| Compound | Symmetry | Case | Method | Remark | Result | measured |
|---|---|---|---|---|---|---|
| tetragonal Ca2FeO3Cl | No. 129 | - | r2SCAN | - | max. atomic moment 3.60 μB; μ_0M 0.00 T; magnetic energy difference ΔE = E_other − E_FM (lowest-energy other order) -283 meV per magnetic atom | ordered moment 3.89 μB (for Fe, 4 K, neutron powder diffraction) |
| Fe2Al4Si5O18 | Cccm | - | PBEsol+DMFT at 600 K with no U on the anions | - | photon energy at which an insulator's DMFT absorption coefficient reaches 5 μm⁻¹ 6.2 eV; optical absorption coefficient α at λ = 633 nm (DMFT) 0.0 per μm; R(633 nm) from DMFT 6 %; paramagnetic-phase gap from DMFT optics 2.8 eV; solar-weighted absorptance of the 200-nm-thick insulator film from dynamical mean-field theory 0.00 % | - |
| orthorhombic OsSi2 | No. 64 | - | r2SCAN | - | shear elastic modulus 135 GPa; Young's modulus E 336 GPa | - |
| cubic Ce3Te4 | No. 220 | - | r2SCAN | - | calculated electronic band gap 0.00 eV | - |
| SrWN3 | P1 | - | BSE on r2SCAN | - | linear dichroism in N K-edge XAS 5.09 Mb; E_CBM − E_peak for the first N K-edge XANES peak (BSE) 0.8 eV | - |
| hexagonal Y3RuAl3Si2(11-20) slab | No. 189 | - | r2SCAN | - | γ_surf 1.45 J m-2 | - |
| monoclinic HfSi2O6 | No. 15 | wavelength: 248, thickness: 2000, diameter: 80, bias: 5, gap: HSE06, bands: semilocal, hole mobility: 29 | a photodiode's simulation (drift-diffusion from r2SCAN and HSE06, with an input set by hand) | with an input set by hand; for evenly absorbed light, since the calculation absorbs none | PD bandwidth 0.44 GHz; saturation photocurrent per unit area 108.3 A/cm² | - |
| orthorhombic V4SiC2 | No. 63 | - | r2SCAN | - | E_form -0.61 eV per atom | - |
| tetragonal PtAu | No. 123 | - | r2SCAN | - | mean atomic volume 16.3 Å³ per atom | - |
| CaTiF5 | C2/c | - | r2SCAN+U | - | min. optical phonon freq. (Γ point) 45 cm^-1 | - |
| orthorhombic TiCrMn | No. 38 | - | r2SCAN | - | net magnetization 0.00 μB/atom | - |
| cubic Y12Pd6Al | No. 204 | - | r2SCAN | - | E_form -0.62 eV per atom | - |
| orthorhombic CsSrI3 | No. 63 | - | an optimally tuned hybrid (PBE-based, with a spin-orbit correction) | - | calculated band gap indirectness (E_dir − E_g) from the optimally tuned hybrid 0.21 eV | - |
| orthorhombic Sr2O(CN2) | No. 72 | - | BSE on r2SCAN | - | linear dichroism in C K-edge XAS 19.00 Mb; E_CBM − E_peak for the first C K-edge XANES peak (BSE) 3.2 eV | - |
| orthorhombic Ti2SnO6(100) slab | No. 58 | - | r2SCAN | - | γ_surf 1.04 J m-2 | - |
| rhombohedral Bi2AsTe | No. 166 | - | r2SCAN+rVV10 | - | net magnetization 0.00 μB/atom | - |
| tetragonal Li2PbGeS4 | No. 121 | - | HSE06 | - | calculated direct gap E_g^dir 3.09 eV; bandgap calculated with spin–orbit coupling (SOC) 2.14 eV | band gap 2.41 eV |
| orthorhombic Ta6Nb5Rh | No. 71 | wavelength: 633, thickness: 10 | PBEsol, from the optical spectrum | - | ħω_p (Drude) 6.08 eV | - |
| TaMoN | P4/nmm | - | PBEsol | - | square-wire resistivity ρ (w = 8 nm, T = 300 K) 22.8 μΩ-cm | - |
| tetragonal ordered InSb0.5P0.5 | No. 122 | temperature: 300 | Boltzmann equation in PET-MAD, on a structure that the potential relaxed and DFT didn't | - | ratio of coherences' conductivity κ_C to total lattice thermal conductivity at 300 K (Boltzmann equation, machine-learned force field) 0.85 %; fractional four-phonon scattering rate Γ_4/Γ_tot of heat-carrying phonons at 300 K from the Boltzmann transport equation (BTE) using an ML interatomic potential 13.5 %; thermal-conductivity-weighted median phonon mean free path at 300 K from the BTE with a machine-learning interatomic potential 350.3 nm; 300 K lattice thermal conductivity (LTC) along a from the Peierls–Boltzmann equation using a machine-learned potential 12.67 W m-1 K-1; lattice thermal conductivity κ_b at 300 K from BTE calculations with an ML potential 12.67 W m-1 K-1; κ_L along c at 300 K (MLIP-BTE) 12.34 W m-1 K-1 | - |
| Lu4Al2O9 | P21/c | - | r2SCAN | - | calculated density 7.70 g/cc; decomposition energy (negative if stable) 41 meV per atom; E_coh 7.00 eV per atom | - |
| L21 ScNi2Sn | - | - | r2SCAN+rVV10 | - | net magnetization 0.00 μB/atom | - |
| orthorhombic Cu2SiSeS2 | No. 44 | - | r2SCAN | - | aa component of the lattice thermal conductivity tensor at 300 K (BTE with r2SCAN force constants) 6.17 W m-1 K-1; κ_ph(300 K) parallel to b from the Peierls–Boltzmann equation at the r²SCAN level 4.52 W m-1 K-1; r2SCAN BTE lattice thermal conductivity along c at 300 K 4.13 W m-1 K-1; phonon mean free path at 50% cumulative lattice thermal conductivity at 300 K (BTE, r2SCAN) 143.4 nm; Tr(κ_L)/3 of the isotopically pure material at 300 K (BTE, r2SCAN functional) 4.99 W m-1 K-1; four-phonon contribution to the total scattering rate of heat-carrying phonons at 300 K (r2SCAN) 14.1 % | - |
| Er3Fe4Ge4 | Immm | - | r2SCAN | 4f moments left out | max. atomic moment 2.63 μB; μ_0M 0.00 T; absolute value of the spin polarization at E_F 0.00 %; magnetic energy difference ΔE = E_other − E_FM (lowest-energy other order) -79 meV per magnetic atom | - |